First-principles data

According to revPBE, rhombohedral BaHfCCl in R3m has a density of states within about 0.4 eV of the Fermi energy of 0.352 states/eV per atom.
According to PBE+D3(BJ), cubic ordered AlAs0.25P0.75 in P-43m has an electron effective mass of 0.30 m_0.
At the GGA-PBEsol level, Au substituting for Pd in MnP-type PdSi in Pnma (1 in 16) shows a cell length a of 5.587 Å, a cell length b of 3.450 Å, a c of 6.091 Å, an average of the 10 shortest interatomic distances from the doping site of 2.698 Å and a change in average atomic volume of 0.924 %.
According to DFT-LDA, CoIr2Si6 in Immm has a density of states within about 0.4 eV of the Fermi energy of 0.369 states/eV per atom.
At the PET-OMat-S (machine-learned potential) level, tetragonal Mn2Fe2Co10NiPd in I4/mmm shows a bulk modulus B of 113 GPa.
At the GGA-PBEsol level, ThCr2Si2-type SrCo2P2 in I4/mmm shows a cell volume per atom of 16.0 A^3/atom. Measurements on it find a volume of 16.71 Å³/atom (diffraction).
According to RPBE, a (100)-oriented surface of orthorhombic FeNiB2 in Pmn2_1 (film thickness 7.7 Å) (remark: doubtful: it includes the strain energy of another functional's geometry) has a surface energy γ of 2.86 J/m².
At the GGA-PBE level, a (100)-oriented surface of tetragonal In3P2Sb in I-4m2 (film thickness 4.3 Å) shows an electron affinity (EA) of 3.70 eV.
At the GGA-PBEsol level, a neutral native copper interstitial (Cu_i) in rhombohedral PtCuAl4 in R-3m (24-atom supercell) shows a density of states within about 0.4 eV of the Fermi energy of 0.321 states/eV per atom.
At the PW91 level, a (001)-oriented surface of B1 niobium carbide (film thickness 9.0 Å) shows a WF of 3.62 eV. When NbC (Fm-3m) is measured, the work function is 4.1 eV.
According to PW91, a (010)-oriented surface of orthorhombic tantalum pentoxide in Cmmm (film thickness 19.5 Å) (remark: doubtful: it includes the strain energy of another functional's geometry) has a surface energy γ of 0.54 J/m².
At the r2SCAN meta-GGA level, Zn4Si3GeN8 in P1 shows a cell length a of 5.066 Å, a cell length b of 5.289 Å and a c of 6.303 Å.
According to GGA-PBE, a (11-20)-oriented surface of trigonal ordered Cd0.75Zn0.25Se0.5Te0.5 in P3m1 (film thickness 11.1 Å) has an IP of 5.39 eV.
At the GGA-PBEsol level, Si substituting for Ge (site 1 of 2) in R8 Ge in R-3 (1 in 32) shows a density of states within about 0.4 eV of the Fermi energy of 0.144 states/eV per atom.
At the r2SCAN meta-GGA level, Lu2VAsO8 in I-4m2 shows a cell volume per atom of 12.7 A^3/atom.
According to PET-OMat-S (machine-learned potential), a (001)-oriented surface of B1 vanadium carbide (film thickness 4.1 Å) has a surface energy γ of 1.28 J/m². Experimentally, VC (Fm-3m) has a mean surface energy of 1.35 J/m².
At the GGA-PBEsol level, neutral antisite aluminum on the indium sublattice (Al_In) in tetragonal ordered In0.25Ga0.5Al0.25P in P-4m2 (32-atom supercell) shows an average displacement of first-nearest-neighbor atoms away from the defect site of -0.130 Å and a maximum atomic displacement in the host lattice of 0.131 Å.
At the WC level, a tungsten atom occupying a titanium lattice site (W_Ti) in trigonal Ta2TiMoC2 in P3m1 (1 out of 4) shows a density of states within about 0.4 eV of the Fermi energy of 0.412 states/eV per atom.
According to GGA-PBEsol, a (110) film of LiAg (about 11 Å thick, with gadolinium in place of the outermost lithium) (remark: doubtful) has a density of states within about 0.2 eV of the Fermi energy of 0.840 states/eV per atom and a near-EF spin polarization of -27.42 %.
At the GGA-PBE level, a (100)-oriented surface of orthorhombic TaW in Cmmm (film thickness 8.0 Å) shows a density of states within about 0.2 eV of the Fermi energy of 1.042 states/eV per atom.
According to HSE06@PBE, the (110) surface of GaAlN2 in P4/mmm (4.1 Å film) has an IP of 5.16 eV.
At the GGA-PBE level, a (11-20)-oriented surface of trigonal InGaAlP3 in P3m1 (film thickness 4.0 Å) shows an electron affinity (EA) of 3.68 eV.
At the r2SCAN meta-GGA level, rhombohedral palladium(II) bromide in R-3m shows a density of states within about 0.2 eV of the Fermi energy of 1.696 states/eV per atom and an average vF of 2.246 10⁵ m/s.
At the PET-OMat-S (machine-learned potential) level, a neutral missing sulfur atom (V_S) (site 1 of 7) in trigonal ordered MgS0.875Se0.125 in P3m1 (relative to the pure elements, supercell of 48 atoms) shows a ΔEf of 4.27 eV.
According to GGA-PBEsol, neutral antisite antimony on the tellurium sublattice (Sb_Te) (next to 3 Sb) in rhombohedral ScSbSeTe2 in R3m (35-atom supercell, -1% in-plane biaxial strain, (0001)-oriented in the ordered crystal's frame) has a density of states within about 0.4 eV of the Fermi energy of 0.114 states/eV per atom.
According to PET-OMat-S (machine-learned potential), AuCuIn8 in C222 has a ΔEf of -0.05 eV per atom.
At the GGA-PBEsol level, a (100)-oriented surface of monoclinic AgAl3 in C2/m (film thickness 4.8 Å) shows a computed Eg of 0.00 eV.
According to GGA-PBEsol, Al4SnSiO10 in Amm2 has a polycrystalline shear wave velocity of 4.755 km/s and a Debye characteristic temperature from elastic data of 729.5 K.
At the r2SCAN meta-GGA level, a sheet of Bi3Sb2AsSe3Te6 shows a mean nearest-neighbour distance of 2.912 Å, a thickness between the outermost atoms of 7.397 Å, a cell length a of 4.225 Å, a cell length b of 22.04 Å, a Sb–neighbour distance averaged over the 3 closest atoms of 2.980 Å and an As–neighbour distance averaged over the 3 closest atoms of 2.625 Å.
According to HSE06@PBE, a sheet of beta-GaSe in P63/mmc (1 layer) has a computed direct band gap of 2.969 eV. Experimentally, bulk GaSe (P63/mmc) has a smallest direct gap of 1.97 eV (powder, diffuse reflectance).
At the PET-MAD-S 1.6 (machine-learned potential) level, a (110)-oriented surface of orthorhombic Si2CGe in Pmn2_1 (film thickness 9.2 Å) shows a surface energy γ of 1.61 J/m².
At the GGA-PBEsol level, chalcopyrite LiInTe2 in I-42d shows a cell volume per atom of 32.4 A^3/atom.